Task: estimate the r2SCAN+rVV10 result for Ba2VSeS4 in P-1.
Answer: net spin moment 0.0 Bohr magnetons per atom

Task: estimate the r2SCAN+D3 result for zinc-blende CuBr.
Answer: mass density 5.38 g/cm^3
When it is measured, the density is 5.132 g/cm³ (γ, 289 K, pycnometry).

Task: estimate the PBE result for Cs2LiInSb2 in Ibam.
Answer: computed minimum vertical gap between the valence and conduction bands 0.61 eV

Task: estimate the r2SCAN result for K2Li14Zr3O14 in Immm.
Answer: volume 11 Å³/atom
As measured, it has a volume of 10.60 Å³/atom (diffraction).

Task: estimate the r2SCAN+rVV10 result for Rb5Au3O2 in Pbam.
Answer: mass density 6.03 g/cm^3, energy above the lowest-energy combination of other phases 10 meV per atom and crystal binding energy relative to isolated atoms 2.92 eV/atom

Task: estimate the r2SCAN result for U2Hf in P6_3/mmc (without spin polarization).
Answer: mass density 17.42 g/cm^3, crystal binding energy relative to isolated atoms 5.75 eV/atom and DOS at the Fermi level 2.146 per eV per atom

Task: estimate the r2SCAN+rVV10 result for chalcopyrite MgSiP2 in I-42d.
Answer: net spin moment 0.0 Bohr magnetons per atom

Q: What does HSE06 give for RbAuI2 in P2/m?
A: The net spin moment is 0.0 Bohr magnetons per atom.

Q: What does PBE+U give for La2NiFeO6 in C2/m?
A: The computed minimum vertical gap between the valence and conduction bands is 0.69 eV.

Q: What does r2SCAN+rVV10 give for K2V3O8 fresnoite?
A: The mass density is 2.97 g/cm^3, the energy above the lowest-energy combination of other phases is -4 meV per atom and the crystal binding energy relative to isolated atoms is 5.64 eV/atom.

Task: estimate the r2SCAN result for cubic CsSrCl3.
Answer: E_f -2.6 eV/atom

Q: What does r2SCAN+U (U by linear response) give for CrF3 in R-3c (element: Cr)?
A: The Eg (r2SCAN with its own linear-response U, no V) is 5.75 eV.

Q: What does r2SCAN give for KNaBe2F6 in C2/m?
A: The shear modulus is 15 GPa and the tensile modulus is 39.1 GPa.

Q: What does r2SCAN+U give for RbFeO2 in P2_12_12_1?
A: The E_f is -1.8 eV/atom.

Task: estimate the r2SCAN+rVV10 result for RbCu2As4 in Cmce.
Answer: E_f -0.2 eV/atom

Task: estimate the r2SCAN+U result for wurtzite CoO in P63mc.
Answer: E_f -1.2 eV/atom
Experimentally, CoO (Fm-3m) has a formation enthalpy of -237.9 kJ/mol.